DFT results

| Formula | Symmetry | System | experimental value | Functional | Remark | Result |
|---|---|---|---|---|---|---|
| Mo3RuNi2Si3 | P3m1 | - | - | LAK | - | DOS near E_F (about ±0.2 eV) 0.209 states/eV per atom |
| Al2PAs | R3m | - | - | DFT-PBE | - | electron effective mass 0.32 m_e |
| Mg2Mn2AsP | Pnma | - | - | DFT-PBE | - | atomic volume 15 A^3/atom |
| YSn3 intermetallic | Fm-3m | at 2 GPa | - | r2SCAN+D3(BJ)+SOC | doubtful | mean Fermi speed 6.215 10⁵ m/s |
| HfSi5N8 | I-4 | - | - | DFT-HSE06 | - | theoretical smallest valence-to-conduction band gap at the same k-point 4.760 eV |
| cadmium mercury sulfide CdHgS2 | P-4m2 | - | - | DFT-PBEsol | without LO-TO splitting | top zone-centre optical mode 279 cm-1 |
| orthorhombic TiNiSi | Pnma | +1% biaxial strain in the (001) plane | - | DFT-PBEsol | - | first-shell Ni bond distance (max.) 2.903 Å; strain perpendicular to the (001) plane -0.676 % |
| Ca2MgH4P2O10 | P-1 | -1% equibiaxial strain in (001) | unstrained Ca2MgH4P2O10 (P-1): volume 9.77 Å³/atom (diffraction) | MACE-MPA-0 (machine-learned potential) | - | atomic volume 10 A^3/atom |
| MgTi4O8 | R-3m | - | - | MACE-MPA-0 (machine-learned potential) | - | atomic volume 12 A^3/atom |
| Li2TaAsO6 | R-3 | - | - | PBE+U | - | theoretical band gap 2.7 eV |
| WZ InP | - | - | InP (F-43m): transverse speed of sound 3.1 km/s; InP (zincblende, F-43m): Debye temperature 321 K (300 K) | Vashishta (force field) | - | transverse sound velocity v_t of the polycrystalline aggregate 2.609 km s⁻¹; Debye temperature Θ_D from the average sound velocity 293.3 K |
| barium zirconium lead selenide BaZrPb2Se7 | Imma | - | - | DFT-PBEsol | - | D_calc 5.946 g cm⁻³; mean distance to the closest neighbouring atom 2.819 Å; a-axis length 8.707 Å; lattice parameter b 9.594 Å; c lattice constant 15.99 Å; average Se-site bond length (first coordination sphere) 2.803 Å |